An ultrathin sheet of WSSe (parallel-stacked bilayer, Se on top of W) was studied in PBE+D3(BJ) (remark: doubtful), where its ionization potential equals 5.7 eV.

Within SevenNet-l3i5 (machine-learned potential), FeCoNi2B4 (Pmm2) (2:2 superlattice) is found to have a formation enthalpy of -0.3 eV atom⁻¹.

Within HSE, a sheet of InS (two layers, turned 180°, S over S) is found to have an ionization potential of 6.7 eV.

Within GGA-PBE, SnPbSeS (P4/mmm) is found to have an atomic volume of 28 Å^3/atom.

Within GGA-PBE, CoRh (P4/nmm) (2:2 superlattice) is found to have a net spin moment of 0.9 Bohr magnetons per atom.

Within HSE, an ultrathin sheet of BiSbTe3 (remark: doubtful) is found to have an electron affinity of 4.2 eV.

Within rVV10, MnFeCo (I4mm) (remark: doubtful: the cells may be in different spin or electronic states, so their differences needn't come from the stated change) is found to have an atomic volume of 11 Å^3/atom.

hcp cadmium was studied in r²SCAN+D3(BJ), where its atomic volume equals 21 Å^3/atom. In the lab, it shows a volume of 21.59 Å³/atom (diffraction).

MoSTe (R3m) was studied in r²SCAN+rVV10, where its atomic volume equals 21 Å^3/atom.

InGaPAs (P-4m2) (2 + 2 superlattice) was studied in GFN1-xTB (tight binding), where its atomic volume equals 25 Å^3/atom.

orthorhombic tin selenide (Pnma) was studied in B3PW91, where its calculated energy band gap equals 1.5 eV. In experiments on it, the band gap is 0.9 eV (approximate).

Al3PAs2 (Imm2) was studied in GGA-PBEsol, where its harmonic average of the effective mass of holes over crystal directions equals 0.271 m₀.

Within GFN1-xTB (tight binding), Pb3CdSe4 (C2/m) is found to have a Debye temperature from elastic constants of 202.8 K.

A sheet of Al2TeSe (two layers, turned 180°, Se over a hollow) was studied in DFT-LDA (remark: doubtful), where its ionization potential equals 5.1 eV.

LaThAg4 (P6/mmm) (2 + 2 superlattice) was studied in r²SCAN, where its atomic volume equals 24 Å^3/atom.

Within r²SCAN, strontium manganite (P63/mmc) is found to have a formation enthalpy of -2.6 eV atom⁻¹.

Within PET-MAD-S 1.6 (machine-learned potential), Ta4Si3Ge (Pmmm) is found to have a formation enthalpy of -0.2 eV atom⁻¹.

NbW3 (R-3m) was studied in PET-OMat-S (machine-learned potential), where its atomic volume equals 17 Å^3/atom.

V2TaTiC4 (P2/m) (1 + 1 superlattice) was studied in LAK (remark: doubtful: the average over energy may be far from the value at the Fermi level itself, and can even change the other way), where its density of states within about 0.4 eV of the Fermi energy equals 0.403 states/eV per atom.

InAlNSb (P3m1) was studied in r²SCAN, where its density of states within about 0.4 eV of the Fermi energy equals 0.198 states/eV per atom.

Within GGA-PBE, Sc4AlGaN6 (Pmmn) (2:2 superlattice) is found to have a harmonic average of the effective mass of holes over crystal directions of 0.414 m₀.

Within GGA-PBEsol, CoRhNi2Cu2 (Pmm2) (2:2 superlattice) is found to have a net spin moment of 0.6 Bohr magnetons per atom.

Within PET-OMat-S+D3(BJ) (machine-learned potential), Li2TaNbO6 (R3) (1:1 superlattice) is found to have an atomic volume of 11 Å^3/atom.

An ultrathin sheet of bismuth selenide (bilayer, parallel stacking, Se above subsurface Se) was studied in PBE+D3(BJ), where its ionization potential equals 5.6 eV.

Within MACE-MPA-0 (machine-learned potential), Sc2ZrAs2Se2 (Pmmm) is found to have a formation enthalpy of -1.2 eV atom⁻¹.

Ti2Sn (P63/mmc) was studied in MACE-MPA-0 (machine-learned potential), where its formation enthalpy equals -0.3 eV atom⁻¹.

Zr2MoWGe4Si4 (Pmc21) (2:2 superlattice) was studied in r²SCAN, where its average nearest-neighbor distance around Mo (CN = 10) equals 2.757 Å.

MnFeCo2Pd2Ni2 (Pmmm) (2:2 superlattice) was studied in GGA-PBEsol, where its average nearest-neighbor distance around Mn (CN = 12) equals 2.568 Å.

PdNiGe2 (Pmc21) was studied in GGA-PBE, where its formation enthalpy equals -0.4 eV atom⁻¹.

Hf4Pt2AlGa (Pmmm) (2:2 superlattice) was studied in MACE-MPA-0 (machine-learned potential), where its atomic volume equals 18 Å^3/atom.

Within PET-OMat-S (machine-learned potential), Cd4TeSSe2 (P2/m) (2 + 2 superlattice) is found to have a formation enthalpy of -0.4 eV atom⁻¹.

A sheet of InGaS2 (two layers, turned 180°, S over S) was studied in PBEsol+D3(BJ) (remark: doubtful), where its electron affinity equals 4.9 eV.